DFT results

r²SCAN predicts that LaCu<sub>2</sub>BiO<sub>2</sub>Se<sub>2</sub> in #99 (+1.5% biaxial strain in the (100) plane) has a theoretical direct band gap of 0.321 eV.
HSE06 gives Mg2AuCu in Fm-3m a theoretical bandgap energy of 0.0 eV.
PET-OMAD-S+D3(BJ) (machine-learned potential) predicts that Ga<sub>2</sub>Al<sub>2</sub>As<sub>3</sub>Sb in #5 (-1% biaxial strain in the (001) plane) has a lowest optical phonon frequency at Γ (imaginary shown as negative) of 65.69 cm^-1.
HSE06 predicts that TaAlB4 in P6/mmm has a lowest optical phonon frequency at Γ (imaginary shown as negative) of 153.7 cm^-1.
TASK gives Rb<sub>2</sub>TeO<sub>3</sub> in #150 (on the lattice of Cs2TeO3) a theoretical bandgap energy of 5.0 eV.
PBEsol predicts that GaSb in #166 has a lowest optical phonon frequency at Γ (imaginary shown as negative) of 36.71 cm^-1, a direction-averaged lattice contribution to the thermal conductivity at 300 K of 17.44 W/(m K), a basal-plane (⊥ c) lattice thermal conductivity at T = 300 K of 17.34 W/(m K), a lattice thermal conductivity parallel to c (300 K) of 17.62 W/(m K) and a κ<sub>l</sub>,avg (300 K, no isotope scattering) of 17.70 W/(m K). Measurements on GaSb (F-43m) find a thermal conductivity of 40 W/(m K) (300 K). Measurements on GaSb (zincblende, F-43m) find a thermal conductivity of 0.35 W/(cm K) (300 K).
HSE06 gives MgHgTe2 in I-42d (at 3 GPa) a theoretical direct band gap of 1.840 eV.
r²SCAN predicts that Ti<sub>2</sub>AgAl<sub>3</sub> in #156 (remark: without LO-TO splitting) has a top zone-centre optical mode of 338 cm^-1.
r²SCAN+D3(BJ)-ATM predicts that V<sub>2</sub>MoWO<sub>10</sub> in #81 (remark: not the ground state) has a highest spin moment of any atom of 0.735 μ_B and a mixing enthalpy with respect to P4/n VMoO<sub>5</sub> and P4/n VWO<sub>5</sub> of 0.246 meV per atom.
r²SCAN gives Fr<sub>2</sub>K<sub>2</sub>OI<sub>2</sub> in #139 a V/N of 42 Å3/atom.
HSE06 gives Ba3Rh6Zn2Cd in C2/m a density of states within about 0.4 eV of the Fermi energy of 0.355 states/eV per atom and a mixing enthalpy with respect to R-3m BaRh<sub>2</sub>Zn and R-3m BaRh<sub>2</sub>Cd of 7.375 meV per atom.
PBEsol predicts that KNaPb<sub>2</sub>Br<sub>6</sub> in #146 (+2.4% uniaxial strain along [1-100], other dimensions held) has a total (electronic + ionic) dielectric constant of 18.
PBEsol predicts that Mo<sub>2</sub>Ga in #139 has a density of states within about 0.2 eV of the Fermi energy of 0.848 states/eV per atom, an avg. Fermi velocity v<sub>F</sub> of 3.292 10⁵ m/s, a VRH shear modulus G of 94.23 GPa, a Young's modulus E in the Hill approximation of 246.8 GPa, an elastic constant C<sub>11</sub> of 337.3 GPa and an elastic constant C<sub>12</sub> of 163.9 GPa.
B3LYP+SOC gives RbAlPH in #186 (-1.5% biaxial strain in the (0001) plane) a V/N of 22 Å3/atom.
r²SCAN predicts that FeRh<sub>2</sub>Pb in #139 has a V/N of 16 Å3/atom.
PBEsol gives NaIrS<sub>2</sub> in #166 a Θ<sub>D</sub> (elastic) of 307.7 K.
HSE06 gives CsRb<sub>2</sub>MgBr<sub>5</sub> in #71 (-0.75% biaxial strain in the (100) plane) a theoretical direct band gap of 5.007 eV.
PBEsol gives Ag<sub>2</sub>BiAsO<sub>6</sub> in #5 (+2.4% uniaxial strain along [100]) an elastic strain energy of 3.007 meV per atom and a longitudinal stress in uniaxial tension (+) or compression (−) of 3.004 GPa.
PBEsol predicts that Hf3ZrO in Pm-3m has a bulk elastic modulus of 146 GPa.
PBEsol gives Ga<sub>5</sub>P<sub>2</sub>As<sub>3</sub> in #5 (on the lattice of In5P2As3) (remark: without LO-TO splitting) a top zone-centre optical mode of 263 cm^-1.
r²SCAN gives Cs2PdH6 in Fm-3m a total (electronic + ionic) dielectric constant of 6.
LDA gives LuWN<sub>3</sub> in #40 (remark: doubtful: it includes the strain energy of another functional's geometry) an E<sub>form</sub> of -1.3 eV atom⁻¹.
HSE12s gives Ca<sub>2</sub>IrH<sub>5</sub> in #107 a theoretical direct band gap of 1.549 eV and a hole effective mass (harmonic mean over directions) of 1.050 m_e.
SevenNet-l3i5 (machine-learned potential) predicts that SrAuAs in #63 has a V/N of 26 Å3/atom.